First-principles data

MnMoAs (P42/mmc) | r2SCAN+rVV10 | volume: 15 Å³ per atom
GaBa3O (Pm-3m) | MACE-MPA-0 (machine-learned potential) | volume: 33 Å³ per atom
UHg2 (P6/mmm), +2.4% biaxial strain in the (0001) plane | r2SCAN meta-GGA (remark: doubtful) | lowest optical phonon at the zone centre (negative if imaginary): 47.71 cm⁻¹
BaLa2MgS5 (I4/mcm), -2% uniaxial strain along [110] | DFT (PBEsol) | volume: 24 Å³ per atom
MnFe4Pt3 (Pm), -1% biaxial strain in the (001) plane | DFT (PBEsol) | density of states within about 0.4 eV of the Fermi level: 0.976 states/eV per atom | largest spin moment on one atom: 2.803 μB | energy relative to the unstrained cell: 3.141 meV/atom | mean in-plane stress, positive in tension: -4.081 GPa
AuYOS (Cmme), at the lattice parameters of LaAuOS | HSE06 hybrid DFT | theoretical band gap: 1.3 eV
CuLaBaS2Se (Cmcm) | DFT-LDA (remark: doubtful: it includes the strain energy of another functional's geometry) | formation energy: -1.7 eV per atom
Heusler SnCuNi2 | r2SCAN meta-GGA | volume: 13 Å³ per atom [experiment: volume 13.05 Å³/atom (diffraction)]
B3 beryllium sulfide, ε_biax = -2% in the (001) plane | HSE06 hybrid DFT | theoretical smallest direct gap: 6.738 eV | hole mass (harmonic mean over directions): 0.440 m_e | energy relative to the unstrained cell: 6.835 meV/atom | mean in-plane stress, positive in tension: -3.913 GPa
wurtzite-stannite Cu2MgSiSe4, uniaxial [010] strain of +1%, laterally clamped | CHGNet 0.3.0 (machine-learned potential) | energy relative to the unstrained cell: 0.419 meV/atom | uniaxial stress, positive in tension: 0.610 GPa
Ni5Fe2Mn (Cmmm) | DFT-LDA | density of states within about 0.2 eV of the Fermi level: 0.990 states/eV per atom | spin polarisation near the Fermi level: -10.69 % | largest spin moment on one atom: 2.606 μB
Ag2ZnSiTe3S (P1) | TASK | mean electron effective mass: 0.20 electron masses
BaCd2Pd (Cmcm) | DFT-LDA (remark: doubtful: the k-mesh, or the interpolation on it, may be too coarse) | density of states within about 0.2 eV of the Fermi level: 0.476 states/eV per atom
AlNiCoNb (P-43m) | r2SCAN meta-GGA (remark: doubtful) | volume: 13 Å³ per atom
Ni5Ti (Cmmm), ε_biax = -0.75% in the (001) plane | DFT (PBEsol) | volume: 11 Å³ per atom
CoTa (Pm-3m) | r2SCAN meta-GGA (remark: not the ground state) | density of states within about 0.2 eV of the Fermi level: 0.308 states/eV per atom | mean Fermi velocity: 4.731 10⁵ m/s | spin polarisation near the Fermi level: 35.84 % | shear modulus (Hill average): 98.57 GPa | Young's modulus (Hill average): 257.3 GPa | elastic constant C11: 336.1 GPa
Ni6ZnIn (P-6m2), spins alternating (0001) planes | optPBE-vdW | density of states within about 0.2 eV of the Fermi level: 1.627 states/eV per atom | largest spin moment on one atom: 0.000 μB
Hg2CdO3 (Cmc21) | SevenNet-l3i5 (machine-learned potential) (remark: without LO-TO splitting) | highest zone-center phonon frequency: 457 cm⁻¹
AgPdY2 (Fm-3m) | WC | volume: 22 Å³ per atom
CS2 (P42/mnm) | rVV10 (remark: doubtful) | mean electron effective mass: 1.04 electron masses
Ti4CuNi (P4/mmm), at 4 GPa | r2SCAN meta-GGA | change in volume: -2.651 %
Pb2Rb2AsP (R3m) | r2SCAN+rVV10 | mean electron effective mass: 0.27 electron masses
Cs3AlF6 (cesium hexafluoroaluminate) (I4/mmm) | TASK | theoretical band gap: 9.2 eV
Ba3N (Cmme) | r2SCAN+D3(BJ) | density of states within about 0.2 eV of the Fermi level: 1.043 states/eV per atom
Ru2TaP2 (P-3m1) | HSE06 hybrid DFT | theoretical band gap: 0.0 eV
RhCoNb6 (Pm-3) | r2SCAN meta-GGA | reflectance at 589 nm: 67.78 % | refractive index at 589 nm: 3.770 | extinction coefficient at 589 nm: 4.905 | refractive index at 193 nm: 1.477 | extinction coefficient at 193 nm: 2.887
Tl2LaAcTe3Se (Cm), Cm configuration, 50% heteroatomic pairs | PET-OMat-S (machine-learned potential) | shear modulus (Hill average): 14.26 GPa | Young's modulus (Hill average): 36.05 GPa | highest zone-centre vibration of the computed cell: 126.7 cm⁻¹ | energy relative to the Pm order: 2.906 meV/atom | Poisson's ratio (Hill average): 0.264 | longitudinal speed of sound in a polycrystal: 2.589 km/s
Hg3MgS4 (R3m) | MACE-MPA-0+D3(BJ) (machine-learned potential) | formation energy: -0.5 eV per atom
GaAl3O4 (C2) | DFT-LDA | hole mass (harmonic mean over directions): 1.158 m_e
Cu2Ni (Cmcm) | MACE-MPA-0 (machine-learned potential) | bulk modulus: 147 GPa
Mg2SeS (P-4m2), uniaxial [100] strain of -3%, laterally clamped | DFT-LDA | theoretical band gap: 2.6 eV
CsMg4SbBi2 (P4/mmm) | DFT (PBEsol) | bulk modulus: 22 GPa